Simulation summary

With DFT-PBEsol, we obtain for the (111) surface of Pd (Fm-3m) (8.9 Å film) a work function of 5.4 eV. As measured, the (111) surface of Pd (Fm-3m) has a work function of 5.67 eV ((111) face, from a review of measurements).